Simulation summary

Compound  Symmetry  Case  lab value  Theory  Remark  Result
ordered Mg₀.₅CdZn₀.₅SO  Amm2  neutral native Zn interstitial (Znᵢ), cell size N_atoms = 32  -  GGA-PBE  -  theoretical widest gap near the Fermi level 0.545 eV; theoretical gap between filled and empty levels 0.111 eV
Ba₂O₆SnZr  P4/mmm  -  BaZr0.5Sn0.5O3 (alloy, Pm-3m): band gap = 4.2 eV (UV-vis diffuse reflectance at room temperature)  GGA-PBEsol  -  theoretical widest gap near the Fermi level 3.300 eV; theoretical gap between filled and empty levels 3.300 eV
ZrSiO4  I41/amd  N substituting for O, 1 in 24  undoped ZrSiO4 (I41/amd): band gap = 7.1 eV (estimate from synchrotron-excited luminescence spectra)  HSE06@PBE  -  theoretical widest gap near the Fermi level 3.260 eV; theoretical gap between filled and empty levels 2.352 eV; net spin moment of the cell 1 μB; largest spin moment on one atom 0.273 μB
GeHfN₄Sn₂  Cm  -  -  r²SCAN  -  theoretical widest gap near the Fermi level 1.388 eV; theoretical gap between filled and empty levels 1.388 eV
lithium sulphide  Immm  biaxially strained by +3.6% in the (110) plane  -  HSE  -  theoretical widest gap near the Fermi level 4.247 eV; theoretical gap between filled and empty levels 4.247 eV
rutile GeO2  P42/mnm  neutral O interstitial, 24-atom cell  undoped GeO2 (rutile, P42/mnm): band gap = 4.68 eV (10 K, optical absorption)  GGA-PBE  -  theoretical widest gap near the Fermi level 1.328 eV; theoretical gap between filled and empty levels 1.328 eV
AlN₃ScY  P3m1  neutral N monovacancy (V_N) (next to 3 Sc and 3 Y), cell size N_atoms = 24  -  HSE  doubtful  theoretical widest gap near the Fermi level 0.590 eV; net spin moment of the cell 0.010 μB; largest spin moment on one atom 0.005 μB
zirconium orthogermanate  F222  N at the O position (N_O) (3-fold site), biaxially strained by +1.5% in the ordered crystal's own (110) plane, 1 out of 20  -  DFT-LDA  -  theoretical widest gap near the Fermi level 2.866 eV; theoretical gap between filled and empty levels 0.156 eV
Bi4S3Te3  P1  -  Bi2Te1.5S1.5 (alloy, R-3m): band gap = 0.2 eV (ARPES at 10-80 K)  HSEsol  -  theoretical widest gap near the Fermi level 0.816 eV; theoretical gap between filled and empty levels 0.816 eV
As₂B₃Sb  Cm  S at the As position (S_As) (site 1 of 3), site fraction 1/12  -  PBE0@PBE  -  theoretical widest gap near the Fermi level 1.391 eV; theoretical gap between filled and empty levels 1.391 eV; net spin moment of the cell 0.999 μB; largest spin moment on one atom 0.123 μB
β-gallium(II) selenide  -  Sb at the Se position (Sb_Se), site fraction 1/16  undoped GaSe (P63/mmc): band gap = 2.0 eV  PBE+D4  -  theoretical widest gap near the Fermi level 0.492 eV; theoretical gap between filled and empty levels 0.000 eV
GeHfO₈TiZr  C2  neutral O monovacancy (V_O) (next to 1 Ge), cell size N_atoms = 24  -  PBE0  -  theoretical widest gap near the Fermi level 3.924 eV; theoretical gap between filled and empty levels 3.924 eV
ordered Sc₀.₅Al₀.₅N  R3̄m  -  -  GGA-PBEsol  -  theoretical widest gap near the Fermi level 0.700 eV; theoretical gap between filled and empty levels 0.700 eV
ordered Ge₀.₅Si₂.₅N₄  F4̄3m  -  -  HSE06@PBE  -  theoretical widest gap near the Fermi level 4.830 eV; theoretical gap between filled and empty levels 4.830 eV
ordered PbHf₀.₅Ti₀.₅O₃  Pmm2  -  -  PBE0  -  theoretical widest gap near the Fermi level 4.297 eV; theoretical gap between filled and empty levels 4.297 eV
AlGa₅N₆  R3  Fe at the Ga position (Fe_Ga) (site 1 of 3), with 20% iron  -  HSE  -  theoretical widest gap near the Fermi level 2.909 eV; theoretical gap between filled and empty levels 2.909 eV; net spin moment of the cell 5 μB; largest spin moment on one atom 4.030 μB
ordered InP₀.₅As₀.₅  P4̄m2  -  -  HSE06@PBE  -  theoretical widest gap near the Fermi level 0.750 eV; theoretical gap between filled and empty levels 0.750 eV
Al₂MgO₆Ti  P3̄m1  neutral O monovacancy (V_O) (next to 1 Al), cell size N_atoms = 40  -  GGA-PBEsol  doubtful: the moment doesn't fit the electron count, so bands are partly filled on this k-mesh  theoretical widest gap near the Fermi level 0.974 eV; theoretical gap between filled and empty levels 0.000 eV
BiO₃Sc  R3c  Zr at the Sc position (Zr_Sc), site fraction 1/6  -  GGA-PBEsol  -  theoretical widest gap near the Fermi level 2.907 eV; theoretical gap between filled and empty levels 0.000 eV
BiSb3Se2Te4  -  neutral Se vacancy (next to 2 Bi and 4 Sb) in a sheet, 20-atom cell  -  HSE06@PBE  -  theoretical widest gap near the Fermi level 0.564 eV; theoretical gap between filled and empty levels 0.564 eV
gallium monosulfide  R3̄m  Pb at the Ga position (Pb_Ga), site fraction 1/14  GaS (3-layer polytype, R-3m): band gap = 2.55 eV (film, room-temperature photoluminescence)  DFT-LDA  doubtful  theoretical widest gap near the Fermi level 0.458 eV
ordered Hg₀.₂₅Mg₀.₇₅S₀.₅Se₀.₅  P3m1  -  -  HSE03  -  theoretical widest gap near the Fermi level 1.917 eV; theoretical gap between filled and empty levels 1.917 eV
BiS₃Sb  P1̄  neutral S-on-Sb antisite defect (S_Sb), cell size N_atoms = 30  -  PBEsol+D3(BJ)  -  theoretical widest gap near the Fermi level 0.491 eV; theoretical gap between filled and empty levels 0.000 eV
alpha-LiH2N  I-4  -  -  HSE06@PBE  -  theoretical widest gap near the Fermi level 4.847 eV; theoretical gap between filled and empty levels 4.847 eV
ordered Ge₀.₂₅Si₀.₇₅O₂  Cmmm  -  -  r²SCAN  -  theoretical widest gap near the Fermi level 4.200 eV; theoretical gap between filled and empty levels 4.200 eV
Cs2Na2TeS  P4mm  Sb substituting for S, 1 in 4  -  r²SCAN  -  theoretical widest gap near the Fermi level 1.388 eV; theoretical gap between filled and empty levels 0.454 eV
GeSi3  C2/m  Al substituting for Ge, 1 in 8  -  GGA-PBEsol  -  theoretical widest gap near the Fermi level 0.348 eV; theoretical gap between filled and empty levels 0.000 eV
AlN₄Sc₂Y  Cm  C at the N position (C_N) (next to 1 Al, 4 Sc and 1 Y), site fraction 1/16  -  r²SCAN  -  theoretical widest gap near the Fermi level 0.576 eV; theoretical gap between filled and empty levels 0.000 eV
AlInGa2O6  R3  neutral O interstitial, 40-atom cell  -  DFT-LDA  -  theoretical widest gap near the Fermi level 2.040 eV; theoretical gap between filled and empty levels 2.040 eV
KO₃RbSn₂  R3̄m  neutral Rb monovacancy (V_Rb), (0001) biaxial strain ε = +1% (indexed on the ordered crystal's axes), 28 atoms per cell  -  LAK  -  theoretical widest gap near the Fermi level 1.592 eV; theoretical gap between filled and empty levels 0.000 eV
Pb2SnSe3  P-3m1  Te substituting for Se (next to 6 Pb), 1 in 12  Pb2SnSe3 (alloy, Fm-3m): band gap = 0.1 eV (film, doped, 2 K, infrared Landau-level magneto-spectroscopy)  HSE  -  theoretical widest gap near the Fermi level 0.362 eV; theoretical gap between filled and empty levels 0.362 eV
rock-salt magnesia  -  neutral F interstitial (Fᵢ), cell size N_atoms = 54  undoped MgO (Fm-3m): band gap = 7.8 eV (direct)  PBEsol0  doubtful  theoretical widest gap near the Fermi level 4.427 eV